DFT results

Crystal	Space group	Case	Method	Remark	Calculated electronic band gap [eV]	expt.
MgIn2S4 (magnesium indium sulfide)	P-42m, No. 111	-	r²SCAN	-	2.21	-
AlPSSe3	P1, No. 1	-	LDA	-	1.41	-
W2Sn2SSe7	P3m1	-	vdW-DF-cx	-	0.00	-
ordered In0.25Ga0.5Al0.25As	P3m1, No. 156	-	PBE0	-	1.74	-
ordered In0.5Al0.5P	I-42d, No. 122	under biaxial strain of +3% in the (001) plane	HSE	-	2.02	In0.5Al0.5P (zincblende random alloy, F-43m): smallest direct gap 2.6 eV (film, low-temperature optical absorption)
YSc2InN4	P4mm, No. 99	under biaxial strain of +1.5% in the (001) plane	GGA-PBEsol	-	0.35	-
TiTaSi2	P2/m, No. 10	fixed TiTaAl2 cell	LDA	-	0.00	-
CO2	P42/mnm	at 2 GPa	HSE06+D3	-	8.42	-
Zr2NbVN4	Pmm2, No. 25	-	r²SCAN	-	0.00	-
inverse perovskite Ba3PbO	-	fixed Ba3SnO cell	B3PW91	-	0.00	-
vacancy-ordered double perovskite cesium zirconium bromide	-	-	r2SCANh	-	3.87	Cs2ZrBr6 (Fm-3m): optical gap 3.76 eV (nanostructure, UV-visible absorption onset)
ordered Sr0.5Ba0.5O2	C2, No. 5	fixed SrCaO4 cell	HSE	-	4.33	-
Lu4Te3SeS3	C2, No. 5	-	vdW-DF-cx	-	1.08	-
3R beta-CuCNS	-	-	EV93	-	2.31	optical gap 3.6 eV (β, p-type, absorption edge at 345 nm, diffuse reflectance)
rhombohedral barium bismuthate	R-3, No. 148	+1.12% shear deformation between [1-100] and [0001]	GGA-PBEsol	doubtful: the gap is so narrow that the bands may be crossed or inverted	0.03	-
hexagonal cesium magnesium trichloride	P6_3/mmc, No. 194	-	LDA	-	4.90	band gap 8.5 eV
BeHgS2	Cm, No. 8	under biaxial strain of -0.75% in the (001) plane	M06-2X	-	4.63	-
InGa4P2As3	R3m	at 4 GPa	DD-r2SCANH	-	1.78	-
InGaAl2Sb4	Amm2	-	DD-RSH-CAM	-	0.76	-
GaMoO4F	P4/nmm, No. 129	under an applied pressure of 8 GPa	HSE	-	4.70	-
Rb2SF4Br2	I4/mmm, No. 139	fixed Rb2SeF4Br2 cell	SCAN0	-	2.93	-
Ga4C3	R-3m	-0.8% biaxial strain in the (0001) plane	GW (G0W0@r2SCAN)	-	0.92	-
AcLuS3	Cmcm	-	GGA-PBEsol	-	0.67	-
Ba3Hf2O7	I4/mmm	+0.75% biaxial strain in the (100) plane	B3PW91	-	5.42	-
Hg2Mg4SeTe5	P3m1, No. 156	uniaxially strained by +0.8% along [11-20]	GW (G0W0@r2SCAN)	-	0.77	-
BaCu2O2	I4_1/amd, No. 141	-	HSE	-	2.61	-
NbIr3	Pm-3m	+1.5% biaxial strain in the (001) plane	HSE	-	0.00	-
Sr2SeH2	I4/mmm, No. 139	fixed Sr2TeH2 cell	r²SCAN	-	2.67	-
La3CuSnSe7	P6_3, No. 173	uniaxially strained by -1.5% along [11-20]	GGA-PBEsol	-	1.14	-
CsRbAgSb	Ama2, No. 40	under biaxial strain of +3% in the (001) plane	MN12-SX	-	1.15	-
Y2ScCu3O6	C2/m, No. 12	-	DD-r2SCANH	-	4.33	-
RhCu	R-3m, No. 166	fixed PtCu cell	MS2	-	0.00	-